compound, space group, case, functional, remark, result, experiment
Al2IrNiRu, I4mm, -, MACE-MPA-0 (machine-learned potential), doubtful: it relaxed to a cell whose proportions differ from the given one's by over 8%, formation energy per atom -0.25 eV per atom, -
Sn2In3Pd3, R3m, -, PET-OMat-S (machine-learned potential), -, cell volume per atom 22.4 A^3/atom, -
Ti4CuLiS8, F-43m, uniaxial [111] strain of -2%, PBE, -, E_strain 2.027 meV per atom; uniaxial stress σ (positive in tension) -1.786 GPa, -
Nb2Zr2HfN5, R3m, uniaxial [0001] strain of -0.5%, r²SCAN, -, a-axis length 3.192 Å; cell parameter along the c axis 38.75 Å; theoretical density 8.986 g/cm^3; mean NN distance 2.236 Å; shortest bond length from Zr to its first coordination sphere 2.250 Å; maximum distance from Zr to its first-shell neighbors 2.309 Å, -
L12 AlNi3, -, -, r²SCAN, doubtful: it includes the strain energy of another functional's geometry, formation energy per atom -0.42 eV per atom, "formation enthalpy = -153.1 kJ/mol (cubic, 298 K)"
AlScLa2O6, P4/mmm, -, LDA, -, formation energy per atom -3.71 eV per atom, -
ordered Ge0.5Si0.5O2, Cmmm, "+2.4% uniaxial deformation along [100], cell otherwise fixed", PBE, without LO-TO splitting, ω_max(Γ) 827 1/cm, -
Au, Fm-3m, -, SevenNet-l3i5 (machine-learned potential), -, isotropic aggregate VP 2.904 km/s; S-wave velocity of the polycrystalline material 0.739 km/s; elastic-constant Debye temperature TD 95.60 K, "longitudinal speed of sound = 3240 m/s (293 K, hard drawn), transverse speed of sound = 1.2 km/s (polycrystal, 295 K), Debye temperature = 165 K (low-temperature value)"
WHfO5, I4mm, -, PBE, -, conduction-band effective mass 0.43 mₑ, -
SnSSe, P3m1, (0001) in-plane biaxial strain of -1.6%, PBEsol+D3, -, calculated E_gap 0.18 eV, "SnSSe (alloy, P-3m1): band gap = 1.59 eV (nanostructure, diffuse reflectance)"
Cu2SeBr2, Pmmm, -, rev-vdW-DF2, -, cell volume per atom 26.1 A^3/atom, -
Cu5Ni, C2/m, (001) in-plane biaxial strain of -2.25%, PBE, -, density of states N(E) averaged over approximately EF ± 0.2 eV 0.400 states/eV per atom, -
B2PSb, R3m, at a pressure of 8 GPa, r²SCAN, -, a-axis length 3.402 Å; cell parameter along the c axis 16.77 Å; theoretical density 5.169 g/cm^3; mean NN distance 1.999 Å; avg. NN distance at the B site (4 neighbors) 2.090 Å, -
Li3PS4, I-42m, at a pressure of 2.5 GPa, r²SCAN, -, hole effective mass (harmonic mean over directions) 1.256 mₑ, -
ordered In0.5Al0.5P0.5Sb0.5, Pmm2, -, LDA, -, cell volume per atom 26.1 A^3/atom, -
AlAgPt2Mo12, P2/m, -, SCAN, -, density of states N(E) averaged over approximately EF ± 0.4 eV 0.766 states/eV per atom, -
sphalerite (ZnS), -, uniaxial [111] strain of -0.75%, GW (G₀W₀@PBE), -, calculated lowest direct band-gap energy E_dir 3.315 eV, "unstrained ZnS (sphalerite, F-43m): band gap = 3.6 eV (at Γ)"
TiW3N2, Imm2, -, PET-OMat-S (machine-learned potential), -, GH 109.6 GPa; VRH-averaged elastic modulus E 291.8 GPa; Voigt-Reuss-Hill Poisson ratio ν_VRH 0.331; isotropic aggregate VP 5.533 km/s; S-wave velocity of the polycrystalline material 2.780 km/s; elastic-constant Debye temperature TD 402.7 K, -
ordered Ba0.5Sr0.5TiO3, Amm2, (001) in-plane biaxial strain of +4.5%, rigid-ion Morse (force field), doubtful, E_strain 49.70 meV per atom; average in-plane stress (tensile positive) 13.21 GPa, -
GeInSbSe4, R3m, -, vdW-DF-C09, -, calculated E_gap 0.00 eV, -
InFeO3, R32, +3% uniaxial strain along [0001], SevenNet-0 (machine-learned potential), -, cell volume per atom 12.1 A^3/atom, "unstrained InFeO3 (P63/mmc): volume = 11.67 Å³/atom (296 K, diffraction)"
In2Ag2AsF, P4mm, at a pressure of 10 GPa, PET-OMAD-S (machine-learned potential), -, cell volume per atom 17.5 A^3/atom, -
SrHfSb2Se2, P4mm, on the lattice of SrHfSb2Te2, PET-OMat-S (machine-learned potential), -, lowest Γ-point phonon frequency excluding acoustic modes (imaginary reported as negative) -68.00 1/cm, -
Ru9Nb2Ta, Cmmm, (100) in-plane biaxial strain of +0.8%, r²SCAN, -, density of states N(E) averaged over approximately EF ± 0.4 eV 1.099 states/eV per atom; E_strain 2.961 meV per atom; average in-plane stress (tensile positive) 4.330 GPa, -
Ga3As2Sb, P2/m, -, r²SCAN, -, density of states N(E) averaged over approximately EF ± 0.4 eV 0.476 states/eV per atom, -
NdMn2Si2, I4/mmm, -2% uniaxial strain along [001], r²SCAN, -, density of states N(E) averaged over approximately EF ± 0.2 eV 0.628 states/eV per atom; spin polarisation in the vicinity of the Fermi level -32.61 %; largest local spin magnetic moment μ_spin 2.671 μ_B, "unstrained NdMn2Si2 (I4/mmm): ordered moment = 2.83 μB (for Nd, 1.6 K, neutron diffraction)"
ordered W0.75Mo0.25Si2, P2/m, -, MS2, -, calculated E_gap 0.00 eV, -
Cs2RbBiF6, Fm-3m, +1.6% biaxial strain in the (001) plane, r²SCAN, -, theoretical density 4.618 g/cm^3; mean NN distance 2.546 Å; shortest bond length from Cs to its first coordination sphere 3.495 Å; maximum distance from Cs to its first-shell neighbors 3.529 Å; out-of-plane strain normal to (001) -0.482 %, -
rutile TiO2, -, (001) in-plane biaxial strain of -0.75%, B3LYP, -, calculated E_gap 3.65 eV, "unstrained TiO2 (rutile, P42/mnm): band gap = 3.02 eV (indirect)"
ordered Ge1.5Si1.5N4, Pm, (001) in-plane biaxial strain of -1.5%, r²SCAN, -, maximum distance from Si to its first-shell neighbors 1.760 Å; out-of-plane strain normal to (001) 1.130 %, -
MgCsF3, Pm-3m, (001) in-plane biaxial strain of +0.8%, PBEsol, without LO-TO splitting, ω_max(Γ) 328 1/cm, -
InGaAl2N4, P-42m, +0.8% uniaxial strain along [001], PBEsol, -, conduction-band effective mass 0.21 mₑ, -